1. MnFe₃Sb₈O₁₆ [C222, no. 21]: r2SCAN meta-GGA net magnetization 0.04 μ_B/atom
2. ZrMoN2 [R-3m], at 20 GPa: DFT (PBEsol) calculated energy band gap 0.00 eV
3. Mo3TaS6Se2 [P3m1]: PBE+D3(BJ) density of states within about 0.4 eV of the Fermi energy 0.179 states/eV per atom
4. Si₅GeN₈ [Pm, no. 6]: DFT (PBEsol) calculated minimum direct band gap 4.148 eV
5. LaPtAl₃ [I4mm, no. 107]: DFT (PBE) softest optical mode frequency at q = 0 (negative if unstable) 75.44 cm-1
6. LaSbRu₂O₆ [R3, no. 146]: rSCAN density of states within about 0.2 eV of the Fermi energy 0.627 states/eV per atom
7. SnGeO4 [Cmmm]: r2SCAN meta-GGA atomic volume 10.7 Å³ per atom
8. SiGa [P6₃/mmc, no. 194]: DFT (PBE) density of states within about 0.2 eV of the Fermi energy 0.418 states/eV per atom, mean carrier speed at the Fermi energy 12.08 10⁵ m/s
9. PtSe₂ (platinum diselenide), 2D form, constrained to the HfSe₂ lattice: DFT (PBE) conduction band minimum below the vacuum level 4.40 eV
10. In3Al2P2As3 [R3m]: DFT-LDA directionally averaged hole effective mass (harmonic mean) 0.157 m_0
11. NaBiTi₂O₆ (sodium bismuth titanate) [C2/m, no. 12], (100) in-plane biaxial strain of -2%: DFT (PBE) strain energy per atom 6.089 meV atom⁻¹, mean in-plane stress σ_∥ (positive = tensile) -2.935 GPa
12. BP (boron phosphide) [Fm-3m, no. 225]: PBEsol+D3 calculated energy band gap 0.00 eV [measured: BP (F-43m): band gap = 2.1 eV]
13. TaMo3As4 [Cmc21]: r2SCAN meta-GGA lattice constant a 6.866 angstrom, unit-cell edge length b 12.79 angstrom, lattice parameter c 6.087 angstrom, mass per unit volume 9.547 g/cm3, nearest-neighbor distance averaged over all atoms 2.542 angstrom, shortest As nearest-neighbour distance 2.534 angstrom
14. BaCaF₄ [R-3m, no. 166]: PET-MAD-S 1.6 (machine-learned potential) atomic volume 16.6 Å³ per atom
15. B₂PN [P-4m2, no. 115]: r2SCAN meta-GGA softest optical mode frequency at q = 0 (negative if unstable) 426.1 cm-1
16. PtAu [P4/mmm, no. 123]: r2SCAN meta-GGA density of states within about 0.2 eV of the Fermi energy 0.681 states/eV per atom